Simulation summary

We ran PBEsol on Br3Cl3CsPtRb in R3m and found that its computed E_g (direct) is 1.550 eV. We ran GW (G0W0@PBE) on cubic BaTiO3 in Pm-3m (started as Pmmm) and found that its computed E_g (direct) is 3.184 eV. Measurements on it find a band gap of 3.41 eV (thermal gap from high-temperature equilibrium conductivity (above 600 C), conductivity minimum vs PO2). We ran MACE-MPA-0 (machine-learned potential) on Cu3LiO8 in Amm2 (remark: without LO-TO splitting) and found that its highest-frequency Γ mode without LO–TO splitting is 777 cm^-1. When BGa3N8Sb4 in Pm is calculated with RPBE, the near-Fermi-level density of states (DOS, window half-width ≈ 0.4 eV) is 0.200 states/eV per atom. We ran GFN1-xTB (tight binding) on HfTi3O8 in C222 (+1.2% uniaxial strain along [010]) and found that its computed bandgap energy is 1.62 eV. When AlB3N4 in Imm2 (P = 0.5 GPa) is calculated with PBE+D3(BJ), the longest Al–X distance (X = first-shell neighbor) is 1.695 Å and the relative volume change is -1.692 %. When NbSi2Zr in Pmm2 (at the lattice parameters of TiNbSi2) is calculated with PW91, the near-Fermi-level density of states (DOS, window half-width ≈ 0.2 eV) is 0.517 states/eV per atom and the mean Fermi speed is 5.444 10⁵ m/s. When Ge2PbSi in P-4m2 is calculated with LDA, the heat of formation is 0.18 eV atom⁻¹. We ran PBEsol on NbO6Pb2Ti in P4/mmm and found that its average volume per atom is 12.6 Å3/atom. When CdCuSe2 in R3m (at the lattice parameters of CuZnSe2) is calculated with PBE+SOC, the near-Fermi-level density of states (DOS, window half-width ≈ 0.2 eV) is 0.495 states/eV per atom and the mean Fermi speed is 4.549 10⁵ m/s. We ran PBE on Na2PtZn in P4/mmm and found that its near-Fermi-level density of states (DOS, window half-width ≈ 0.2 eV) is 0.266 states/eV per atom. When AlAsBrCu in I212121 (-0.8% biaxial strain parallel to (001)) is calculated with PBE, the E(ε) − E(0) is 0.859 meV per atom and the average in-plane normal stress (+ tensile, − compressive) is -0.634 GPa. We ran PBE+D3(BJ) on HHf2NaO5 in Cm and found that its heat of formation is -2.67 eV atom⁻¹. When GaO6Sr2V in Fm-3m is calculated with PBEsol, the heat of formation is -2.66 eV atom⁻¹. We ran LDA on ordered In0.5Al0.5Sb in P3m1 (at the lattice parameters of GaAlSb2) and found that its computed E_g (direct) is 0.830 eV. When Ge2TaTi in R-3m is calculated with PBE, the computed bandgap energy is 0.00 eV. When ilmenite-type manganese metastannate in R-3 (under +1.5% shear between [11-20] and [0001]) is calculated with r2SCAN (remark: not the ground state), the net magnetic moment μ is 1.00 Bohr magnetons per atom. When CsCl in F-43m is calculated with GW (G0W0@PBE), the computed E_g (direct) is 7.505 eV. In experiments on CsCl (Pm-3m), the band gap is 8.3 eV. When Sr2MgWO6 in P4/mcc is calculated with PBEsol, the ω_max(Γ) of the simulation cell is 860.0 cm^-1 and the energy relative to the I4/m ordering is 99.22 meV per atom. When Au3Co3InSn in Pmm2 is calculated with PBEsol, the computed bandgap energy is 0.00 eV. When MoSe2Te2W in P3m1 is calculated with PBEsol (remark: doubtful: it includes the strain energy of another functional's geometry), the heat of formation is -0.32 eV atom⁻¹. We ran SevenNet-l3i5 (machine-learned potential) on 2H-silver and found that its average volume per atom is 18.1 Å3/atom. Measurements on it find a volume of 17.81 Å³/atom (diffraction). When ordered Ge0.375Si0.625 in Cm (uniaxial [100] strain of +3%) is calculated with PBEsol, the a-axis lattice constant is 13.31 Å, the lattice parameter b is 3.889 Å, the lattice parameter c is 6.712 Å, the volumetric mass density is 3.484 g/cm^3, the average nearest-neighbor distance ⟨d_NN⟩ is 2.376 Å and the minimum first-shell coordination distance d_min of Si is 2.352 Å. When ordered InSe0.75S0.25 in P3m1 (0% unlike-species pairs, P3m1 ordering) is calculated with LAK (remark: doubtful: it includes the strain energy of another functional's geometry), the configurational energy relative to the ordered P3m1 structure containing 17% unlike pairs is 0.193 meV per atom.